Simulation summary

At the HISS level, AgInTe₂ (I-42d) (under 2 GPa) (remark: without LO-TO splitting) shows a maximum zone-center phonon frequency (no LO-TO splitting) of 184 cm^-1. As measured, AgInTe2 (I-42d) at ambient pressure has a highest zone-centre phonon of 168 cm⁻¹ (far-infrared reflectivity).

According to HSE06, HfCuNiAl (F-43m) has a density of states within about 0.2 eV of the Fermi energy of 0.277 states/eV per atom and a mean Fermi speed of 5.629 10⁵ m/s.

According to PET-MAD-S 1.6 (machine-learned potential), LaRu₂SiAs (I4mm) ((001) biaxial strain, ε = -0.5%) has a wavenumber of the lowest-lying optical phonon at the Brillouin zone centre (negative if imaginary) of 96.87 cm^-1.

At the PBEsol level, RaMgSbH (P3m1) shows a ΔH_f of -0.70 eV/atom.

At the PET-OMAD-S (machine-learned potential) level, Ta₄Au (Fmmm) ((010) biaxial strain, ε = -1%) shows a mean atomic volume of 17.3 Å3/atom.

According to mBJ, MgCd3SeTe3 (Cm) has an average electron effective mass of 0.18 mₑ.

According to r2SCAN, BeGeSb₂ (I-42d) (remark: doubtful: the gap is so narrow that the bands may be inverted) has an average electron effective mass of 0.27 mₑ.

At the MACE-MPA-0 (machine-learned potential) level, hexagonal ZnTe (P6₃mc) ((11-20) biaxial strain, ε = +1%) shows a mean atomic volume of 30.3 Å3/atom. As measured, unstrained ZnTe (P63mc) has a volume of 27.59 Å³/atom (diffraction).

At the r2SCAN level, ZrTiS₄Br₃Cl (P1) (remark: doubtful: it includes the strain energy of another functional's geometry) shows a formation energy referenced to the P1 phases of Zr₂S₄Br₃Cl and Ti₂S₄Br₃Cl of 4.298 meV/atom.

At the r2SCAN+D4 level, SrLu2Se4 (Fd-3m) shows an average high-frequency dielectric constant of 5.113, an orientationally averaged refractive index in the long-wavelength limit of 2.261 and an extraordinary minus ordinary refractive index of 0.000.

According to PBEsol, In5Cl2Br3 (C2/m) has a mean atomic volume of 32.7 Å3/atom.

According to vdW-DF-cx, KBa₂ReO₆ (Fm-3m) has a mean atomic volume of 16.0 Å3/atom.